## Mg₃PSb in No. 156, at 6 GPa
GW (G0W0 from LDA) results
calculated minimum direct band gap: 1.391 eV

## ordered Sn₀.₅Ge₀.₅Se, ultrathin sheet, +2% uniaxial strain along a shortest lattice vector
HSE06 results
calculated minimum direct band gap: 1.622 eV

## Hg₇S₆Se in No. 44
HSE06 results
calculated minimum direct band gap: 0.243 eV

## ordered AlP₀.₅As₀.₅ in No. 160
HSE06 results
calculated minimum direct band gap: 2.924 eV

## lanthanum scandate (LaScO₃) in No. 156
r²SCAN results
calculated minimum direct band gap: 4.249 eV
experimental value: LaScO3 (Pnma): band gap = 6.0 eV (onset of optical conductivity)

## ordered Hf₀.₅Ti₀.₅O₂ in No. 115, on the lattice of HfZrO4
PBE results
calculated minimum direct band gap: 2.252 eV

## tungsten trioxide (WO₃) in No. 167
PBEsol+SOC results
calculated minimum direct band gap: 0.356 eV
experimental value: WO3 (P21/c): smallest direct gap = 3.5 eV (direct optical gap, photoelectrochemical)

## PbZnSe2 in P3m1
PBE results
calculated minimum direct band gap: 1.398 eV

## AsB₂Ga₂N₃ in No. 25, at 1 GPa
HSE06@PBE results
calculated minimum direct band gap: 1.714 eV

## ordered Zr₀.₇₅Hf₀.₂₅O₂ in No. 215
PBE0 results
calculated minimum direct band gap: 6.660 eV

## zinc telluride (ZnTe) in No. 216
PBE0@PBE results
calculated minimum direct band gap: 2.603 eV
experimental value: band gap = 2.39 eV (2 K)

## cubic perovskite strontium titanate
PBEsol+SOC results
calculated minimum direct band gap: 2.195 eV
experimental value: smallest direct gap = 3.75 eV (cubic perovskite, Γ-Γ)

## ZB gallium arsenide, at 3 GPa
LDA results
calculated minimum direct band gap: 0.775 eV
experimental value: GaAs (F-43m) at ambient pressure: band gap = 1.4 eV (300 K)

## N₅Sc₄Y in No. 71, +3% shear strain between [100] and [010]
r²SCAN results
calculated minimum direct band gap: 0.887 eV

## NaICl2 in R-3m
LDA results
calculated minimum direct band gap: 2.204 eV

## ordered Ga₀.₅Al₀.₅P₀.₅Sb₀.₅ in No. 25
GW (G0W0 from PBEsol) results
remark: doubtful: the step to a band edge, which was taken from another method's bands, may not hold here
calculated minimum direct band gap: 0.946 eV